{"formula": "YNi2Ge2", "sg": "#69", "xc": "PET-OMat-S (machine-learned potential)", "volume [Å³ per atom]": 16}
{"formula": "Ge3S4Se2", "sg": "#156", "xc": "DFT-HSE06", "calculated smallest direct gap [eV]": 1.327}
{"formula": "Bi4S3O4", "sg": "#38", "xc": "optB86b-vdW", "remark": "doubtful: it includes the strain energy of another functional's geometry", "energy of formation [eV per atom]": -1.1}
{"formula": "Zr2MoAu", "sg": "Fm-3m", "xc": "DFT-r2SCAN", "density [g/cm³]": 10.35, "mean distance to the nearest neighbour [Å]": 2.915, "lattice constant a [Å]": 6.731, "mean distance from the Zr site to its 8 nearest neighbours [Å]": 2.915}
{"formula": "Nb5VCN5", "sg": "#156", "xc": "DFT-r2SCAN", "calculated band gap [eV]": 0.0}
{"formula": "NbWTiC3", "sg": "#38", "xc": "PET-MAD-S 1.6 (machine-learned potential)", "bulk modulus [GPa]": 263}
{"formula": "Nd3InN", "sg": "Pm-3m", "xc": "MACE-MPA-0 (machine-learned potential)", "volume [Å³ per atom]": 25, "expt.": "volume 24.70 Å³/atom (diffraction)"}
{"formula": "Mg2Sc3AlO8", "sg": "R-3m", "xc": "DFT-r2SCAN", "mean electron mass [electron masses]": 1.05}
{"formula": "YIn2BiSeS3", "sg": "#6", "xc": "DFT-r2SCAN", "mean distance from the In site to its 6 nearest neighbours [Å]": 3.333}
{"formula": "α-Sr2VO4", "case": "biaxial ε_∥ = +0.8%, (100) plane", "xc": "DFT-PBEsol", "density of states within about 0.2 eV of the Fermi level [states/eV per atom]": 0.323, "spin polarisation near the Fermi level [%]": 82.61, "largest spin moment on one atom [μB]": 0.632, "energy relative to the unstrained cell [meV/atom]": 1.470, "mean in-plane stress, positive in tension [GPa]": 2.279}
{"formula": "Ca2HfVSb4", "sg": "#10", "case": "lattice parameters set to Ca2HfZrSb4 values", "xc": "DFT-HSE06", "calculated band gap [eV]": 0.0}
{"formula": "ordered WSe1.25Te0.75", "sg": "#156", "xc": "HSEsol", "calculated smallest direct gap [eV]": 0.899}